Compound  Space group  System  Method  Remark  Result  lab value
D022 NbPd3  I4/mmm  -2.4% biaxial strain in the (001) plane  SCAN  -  average volume per atom 15 Å³/atom  unstrained NbPd3 (I4/mmm): volume 15.01 Å³/atom (diffraction)
La4Y4SnGe3N2  Amm2  -  MACE-MPA-0 (machine-learned potential)  -  bulk modulus B 63 GPa  -
K2CdSiTe4  I-42m  +3% biaxial strain in the (110) plane  PBEsol  -  strain energy per atom 7.395 meV per atom; mean biaxial stress (tension positive) 1.179 GPa  -
CrRu2Pt6  C2/m  -  r2SCAN  not the ground state; doubtful  density 17.77 g/cm^3; avg. NN distance rNN 2.676 Å; a 14.24 Å; unit-cell edge length b 2.754 Å; lattice parameter c 6.944 Å; conventional unit cell angle β 102.2 degrees  -